Computed values

r2SCAN+D3(BJ) gives orthorhombic antimony selenide in Pnma a longest distance from Se to its first shell of neighbours of 2.796 Å.

PET-OMat-S (machine-learned potential) predicts that TaNb<sub>7</sub>C<sub>8</sub> in P2/m has a volume of 11.4 Å³/atom.

rSCAN gives Tl<sub>2</sub>PbSe<sub>3</sub> in P-1 (with the lattice vectors of Tl<sub>2</sub>SnSe<sub>3</sub>) a density of states within about 0.4 eV of the Fermi level of 0.338 states/eV per atom.

DFT-PBE gives CdZn<sub>2</sub>Se<sub>3</sub> in P3m1 a hole mass (harmonic mean over directions) of 0.209 m_e, a shear modulus (Hill average) of 21.36 GPa, a Young's modulus (Hill average) of 56.22 GPa, an elastic constant C11 of 82.39 GPa and an elastic constant C12 of 35.01 GPa.

r2SCAN+D3(BJ) gives Hf2ZrS5Se in P3m1 (+1.5% biaxial strain in the (0001) plane, other dimensions held) a calculated smallest direct gap of 1.448 eV.

DFT-PBEsol predicts that Ga<sub>5</sub>PAs<sub>4</sub> in R3m ((0001) biaxial strain, ε = +1.5%) has a volume of 22.7 Å³/atom.

DFT-PBEsol predicts that CaCl2-type calcium bromide in Pnnm (uniaxial [010] strain of +1%, laterally clamped) has a calculated band gap of 4.50 eV.

DFT-PBE predicts that mercuric sulfate in No. 31 (lattice fixed to that of CdSO4) (remark: doubtful) has a hole mass (harmonic mean over directions) of 1.370 m_e.

DFT-PBE gives Hg5STe4 in I4/mmm (at 1.5 GPa) a density of states within about 0.2 eV of the Fermi level of 0.556 states/eV per atom.

SCAN predicts that YScInN<sub>3</sub> in I4mm (biaxially strained by -3% in the (100) plane, cell otherwise fixed) has an energy relative to the unstrained cell of 38.50 meV/atom and a mean in-plane stress, positive in tension of -15.92 GPa.

DFT-PBE predicts that Sr<sub>2</sub>MnCoO<sub>6</sub> in P4/mmm ((110) biaxial strain, ε = -1%) has a volume of 11.1 Å³/atom.

DFT-PBEsol gives Ga<sub>3</sub>Ni<sub>3</sub>P<sub>4</sub>Cl<sub>4</sub> in Imm2 (with the lattice vectors of Fe<sub>3</sub>Ni<sub>3</sub>P<sub>4</sub>Cl<sub>4</sub>) a calculated band gap of 0.00 eV.

DFT-r2SCAN gives potassium hexafluoromolybdate(III) in Fm-3m (remark: doubtful) a largest spin moment on one atom of 1.691 μB.

SevenNet-l3i5 (machine-learned potential) predicts that Sn3PbSeS3 in Imma has a shear modulus (Hill average) of 22.43 GPa, a Young's modulus (Hill average) of 58.96 GPa, a highest zone-centre vibration of the computed cell of 216.9 cm⁻¹, an energy relative to the P4/mmm order of -2.661 meV/atom, a Poisson's ratio (Hill average) of 0.314 and a longitudinal speed of sound in a polycrystal of 3.760 km/s.

DFT-PBEsol gives PdSn in Pnma (-0.5% biaxial strain in the (010) plane) a lattice constant a of 6.095 Å, a lattice constant b of 3.966 Å, a lattice constant c of 6.258 Å, a density of 9.885 g/cm³, a mean distance to the nearest neighbour of 2.658 Å and a shortest distance from Sn to its first shell of neighbours of 2.658 Å. When PdSn (oP8, Pnma) is measured, a = 6.13 Å (on the paper's own axes).

DFT-PBE gives L12 Pd<sub>3</sub>Fe a density of states within about 0.2 eV of the Fermi level of 0.901 states/eV per atom, a mean Fermi velocity of 2.754 10⁵ m/s, a spin polarisation near the Fermi level of -52.37 %, a shear modulus (Hill average) of 67.61 GPa, a Young's modulus (Hill average) of 179.0 GPa and an elastic constant C11 of 224.8 GPa. Experiment gives it a C11 of 206 GPa (L12 ordered (Cu3Au type), 80 K).

MACE-MPA-0 (machine-learned potential) predicts that CdHgO<sub>2</sub> in P4/mmm ((001) biaxial strain, ε = +2.4%) has an energy relative to the unstrained cell of 4.094 meV/atom and a mean in-plane stress, positive in tension of 1.878 GPa.

DFT-PBE gives Mg<sub>3</sub>Zn<sub>3</sub>W<sub>2</sub>N<sub>8</sub> in Pm (biaxially strained by +3% in the (001) plane, cell otherwise fixed) a hole mass (harmonic mean over directions) of 1.359 m_e.

DFT-PBEsol predicts that a sheet of InGa2Sb3Te9 has a lattice constant a of 7.171 Å, a mean distance to the nearest neighbour of 2.881 Å and a height between the outermost atoms of 7.000 Å.

DFT-PBE predicts that yttrium platinum bismuthide in F-43m has a volume of 25.6 Å³/atom.

DFT-PBE gives NiPd in P-6m2 a calculated band gap of 0.00 eV.

DFT-PBEsol gives Cs<sub>2</sub>Pb<sub>2</sub>Cl<sub>3</sub>Br<sub>3</sub> in Cm (biaxially strained by +1.6% in the (100) plane, cell otherwise fixed) a hole mass (harmonic mean over directions) of 0.210 m_e.

PET-OMAD-S (machine-learned potential) predicts that zinc sulfide in P6<sub>3</sub>mc has a volume of 19.2 Å³/atom. As measured, ZnS (16-layer polytype, P63mc) has a volume of 19.78 Å³/atom (diffraction).

DFT-r2SCAN gives AlIn<sub>3</sub>N<sub>4</sub> in Cm a volume of 14.2 Å³/atom.